Computed values

| formula | symmetry | system | theory | remark | volume per atom [Å³/atom] | experimental value |
|---|---|---|---|---|---|---|
| orthorhombic TaTi2N3 | Immm | - | PBEsol | - | 10 | - |
| Ga7N2P2As3 | R3m | - | HSE06 | - | 19 | - |
| orthorhombic Zn3Co6Si2Ge | Cmmm | biaxial ε∥ = +1%, (001) plane | SevenNet-0 (machine-learned potential) | - | 12 | - |
| monoclinic AuS (gold monosulfide) | C2/m | biaxial ε∥ = -2.25%, (100) plane | LDA | doubtful: it relaxed to a cell whose proportions differ from the given one's by over 8% | 19 | - |
| cubic PtZrSi | F-43m | - | PBEsol | - | 19 | PtZrSi (Pnma): volume 16.17 Å³/atom (295 K, diffraction) |
| monoclinic In3CdSr2 | Cm | - | PBEsol | - | 28 | - |
| NiSiP2 | P-4m2 | - | r²SCAN | - | 17 | - |
| hexagonal IrGd | P6_3/mmc | - | r²SCAN | - | 23 | - |
| trigonal SnGe5Se5Te | P3m1 | pressure: 1 GPa | PET-OMAD-S (machine-learned potential) | - | 23 | - |
| tetragonal InSc2YN4 | I4/mmm | - | r²SCAN | - | 13 | - |
| rhombohedral Al2Mo3Nb3 | R32 | - | r²SCAN | - | 16 | - |
| Sr3Ti2PbO9 | P-3m1 | - | r²SCAN | - | 13 | - |
| MoPt | Pmma | -0.8% biaxial strain in the (010) plane | AM05 | - | 15 | - |
| tetragonal Mo2HfCN2 | I4mm | - | r²SCAN | - | 11 | - |
| wolframite-type ScTaO4 | P2/c | - | LDA | - | 11 | - |
| hexagonal Sn2Cu2Ag | P-6m2 | - | HSE06 | - | 20 | - |
| L12 PtNi3 | Pm-3m | -2% biaxial strain in the (110) plane | HSE06 | doubtful: the cells may be in different spin or electronic states, so their differences needn't come from the stated change | 12 | - |
| orthorhombic ZnPt3O6 | Cmmm | - | r²SCAN | - | 11 | - |
| cubic MnBa2TeO6 | Fm-3m | biaxial ε∥ = +0.75%, (001) plane | MACE-MPA-0 (machine-learned potential) | not the ground state | 15 | unstrained MnBa2TeO6 (Fm-3m): volume 13.82 Å³/atom (2 K, diffraction) |
| hexagonal Sr3Na3AsSb2 | P-62m | pressure: 4.5 GPa | HSE06 | - | 27 | - |
| tetragonal Ag2BaTe2 | I4/mmm | - | LDA | - | 27 | - |
| rhombohedral SnAlW3Nb3 | R3 | - | optB86b-vdW | - | 17 | - |
| Zr2AlC | R-3m | - | r²SCAN | - | 17 | - |
| monoclinic Ti2Ta2CN3 | Pm | - | r²SCAN | - | 11 | - |